Ga<sub>2</sub>B<sub>3</sub>N<sub>4</sub>P in Imm2, #44, on the lattice of Al2B3N4P
functional: PBEsol
computed minimum direct band gap: 0.929 eV

Sr<sub>2</sub>HfZrO<sub>6</sub> in I4/m, #87
functional: optB88-vdW
computed minimum direct band gap: 3.959 eV

Ga<sub>7</sub>P<sub>4</sub>Sb<sub>3</sub> in Cm, #8
functional: HSE06@PBE
computed minimum direct band gap: 0.830 eV

Sr<sub>2</sub>ZrTiO<sub>6</sub> in Amm2, #38
functional: PBEsol0
computed minimum direct band gap: 5.537 eV

CaMgF<sub>4</sub> in Pmn2<sub>1</sub>, #31, on the lattice of SrMgF4
functional: HSE06@PBE
computed minimum direct band gap: 7.756 eV

InAlO<sub>3</sub> in R3, #146, +1.5% biaxial strain in the (0001) plane
functional: HSE06@PBE
computed minimum direct band gap: 3.926 eV

MgZnTe2 in R3m
functional: LDA (VWN)
computed minimum direct band gap: 1.181 eV

wurtzite GaAs in P63mc, +1.5% uniaxial strain along [0001]
functional: HSE06@PBE
computed minimum direct band gap: 0.949 eV
experiment: unstrained GaAs (F-43m): band gap 1.4 eV (300 K)

InAl<sub>2</sub>BP<sub>4</sub> in P3m1, #156
functional: HSE06@PBE
computed minimum direct band gap: 0.887 eV

zinc-blende ZnSe in F-43m, #216, +1% biaxial strain in the (001) plane, other dimensions held
functional: PBEsol
computed minimum direct band gap: 1.129 eV
experiment: unstrained ZnSe (cubic, F-43m): band gap 2.6 eV

Cd3SSe2 in R3, +3% biaxial strain in the (0001) plane
functional: PBEsol
computed minimum direct band gap: 0.577 eV

MgO<sub>2</sub> in R-3m, #166
functional: HSE06@PBE
computed minimum direct band gap: 4.713 eV
experiment: MgO2 (Pa-3): optical gap 4.41 eV (nanostructure, UV-Vis absorption)

PbZrBr<sub>6</sub>, two-dimensional crystal, +1.5% biaxial strain in its plane
functional: HSE06@PBE
computed minimum direct band gap: 4.101 eV

ordered ZnS<sub>0.6</sub>Se<sub>0.4</sub> in R3m, #160, +3% biaxial strain in the (10-10) plane, other dimensions held
functional: PBE
computed minimum direct band gap: 1.146 eV

BaSrTi<sub>2</sub>O<sub>6</sub> in P4/mmm, #123
functional: GW (G0W0 from PBE)
computed minimum direct band gap: 3.288 eV
experiment: BaSrTi2O6 (alloy, Pm-3m): smallest direct gap 3.96 eV (film, optical transmittance)

Sn3Hf3P5N3 in P-6
functional: vdW-DF
remark: doubtful: the gap is so narrow that the bands may be crossed or inverted
computed minimum direct band gap: 0.521 eV

ZnSnO<sub>3</sub> in R32, #155, +2% biaxial strain in the (0001) plane, other dimensions held
functional: PBEsol
computed minimum direct band gap: 1.049 eV
experiment: unstrained ZnSnO3 (R-3): band gap 3.7 eV (powder, optical absorption)

CaZnO<sub>2</sub> in P3m1, #156
functional: HSE06
computed minimum direct band gap: 2.989 eV

KRbFBr in Pmmm, #47
functional: HSE06@PBE
computed minimum direct band gap: 5.817 eV

GaBNP in R3m, #160, on the lattice of AlBNP
functional: HSE06@PBE
computed minimum direct band gap: 1.793 eV

Sc<sub>6</sub>AlInN<sub>8</sub> in P2/m, #10, +1% uniaxial strain along [010]
functional: PBE
computed minimum direct band gap: 0.588 eV

LiO<sub>4</sub>I in I4<sub>1</sub>/a, #88
functional: GW (G0W0 from PBE)
computed minimum direct band gap: 3.583 eV

KLaTe<sub>2</sub> in R-3m, #166, -3% uniaxial strain along [1-100]
functional: r2SCAN+rVV10
computed minimum direct band gap: 2.278 eV

Ag3Cl2F in I4/mmm
functional: MS2
computed minimum direct band gap: 2.098 eV

AlB<sub>3</sub>Sb<sub>4</sub> in P-43m, #215
functional: B3PW91
computed minimum direct band gap: 1.009 eV

KAlO<sub>2</sub> in Fd-3m, #227, on the lattice of RbAlO2
functional: HSE06
computed minimum direct band gap: 4.484 eV

ZnHgSSe in R3m, #160, +2% uniaxial strain along [11-20], other dimensions held
functional: PBE+D3
computed minimum direct band gap: 0.200 eV

CdPO<sub>3</sub> in R3, #146, +1.2% uniaxial strain along [0001]
functional: PBE0@PBE
computed minimum direct band gap: 3.307 eV

YSc<sub>2</sub>InN<sub>4</sub> in Pmm2, #25, +1.6% biaxial strain in the (001) plane
functional: MS2
computed minimum direct band gap: 1.045 eV

BaSrZrSnO<sub>6</sub> in F-43m, #216
functional: HSE06
computed minimum direct band gap: 6.477 eV

Pt<sub>3</sub>CdSe<sub>4</sub>, two-dimensional crystal
functional: GLLB-SC
computed minimum direct band gap: 0.727 eV

AgScO<sub>2</sub> in P3m1, #156
functional: PBEsol
computed minimum direct band gap: 0.617 eV